{"compound": "Al1 As1 Ga1 Sb1", "space_group": "P3m1, #156", "method": "LDA", "remark": "without LO-TO splitting", "highest zone-center phonon [cm⁻¹]": 331}
{"compound": "As1 Li3 S1 Se3", "space_group": "Cm, #8", "system": "with the lattice vectors of Li3SbSe3S", "method": "PBEsol", "remark": "without LO-TO splitting", "highest zone-center phonon [cm⁻¹]": 368}
{"compound": "Al2 Cu1 Ir1", "space_group": "Fm-3m, #225", "method": "HSE06", "remark": "without LO-TO splitting", "highest zone-center phonon [cm⁻¹]": 318}
{"compound": "BaAg2GeSSe3", "space_group": "P1", "method": "HSE06", "remark": "without LO-TO splitting", "highest zone-center phonon [cm⁻¹]": 380}
{"compound": "AgTlSe", "space_group": "Pnma", "method": "r²SCAN", "remark": "without LO-TO splitting", "highest zone-center phonon [cm⁻¹]": 155}
{"compound": "Al1 Ga1 In2 N4", "space_group": "Cmmm, #65", "system": "with the lattice vectors of ScIn2AlN4", "method": "PBEsol", "remark": "without LO-TO splitting", "highest zone-center phonon [cm⁻¹]": 615}
{"compound": "Al3 In4 P6 Sb1", "space_group": "Cm, #8", "method": "HSE06", "remark": "without LO-TO splitting", "highest zone-center phonon [cm⁻¹]": 435}
{"compound": "Ge1 O7 Si1 Sn1 Ti1", "space_group": "P1, #1", "method": "MACE-MPA-0 (machine-learned potential)", "remark": "without LO-TO splitting", "highest zone-center phonon [cm⁻¹]": 874}
{"compound": "Au3 Ga2 Sr1", "space_group": "P6/mmm, #191", "method": "PBEsol", "remark": "without LO-TO splitting", "highest zone-center phonon [cm⁻¹]": 196}
{"compound": "Se2 Te1", "space_group": "C2, #5", "method": "r2SCAN+D3(BJ)", "remark": "doubtful: it relaxed to a cell whose proportions differ from the given one's by over 8%; without LO-TO splitting", "highest zone-center phonon [cm⁻¹]": 198}
{"compound": "H6 I1 Na1", "space_group": "R-3m, #166", "method": "PET-MAD-S 1.6+D3(BJ) (machine-learned potential)", "remark": "doubtful: it relaxed to a cell whose proportions differ from the given one's by over 8%; without LO-TO splitting", "highest zone-center phonon [cm⁻¹]": 1637}
{"compound": "PSI", "space_group": "C2/m", "method": "r2SCAN+D3(BJ)", "remark": "without LO-TO splitting", "highest zone-center phonon [cm⁻¹]": 487}
{"compound": "B1 CaO", "system": "sheared by +3.6% between the [110] and [001] axes", "method": "r²SCAN", "remark": "without LO-TO splitting", "highest zone-center phonon [cm⁻¹]": 285, "experimental value": "unstrained CaO (Fm-3m): highest zone-centre phonon = 311 cm⁻¹"}
{"compound": "Mo1 V1", "space_group": "Cmmm, #65", "method": "PBEsol", "remark": "without LO-TO splitting", "highest zone-center phonon [cm⁻¹]": 287}
{"compound": "Hg2 S1 Se1 Te1 Zn1", "space_group": "P21, #4", "method": "PET-MAD-S 1.6 (machine-learned potential)", "remark": "without LO-TO splitting", "highest zone-center phonon [cm⁻¹]": 287}
{"compound": "zinc-blende CoN", "system": "uniaxial strain ∥ [110]: -4.5%", "method": "optB88-vdW", "remark": "without LO-TO splitting", "highest zone-center phonon [cm⁻¹]": 631}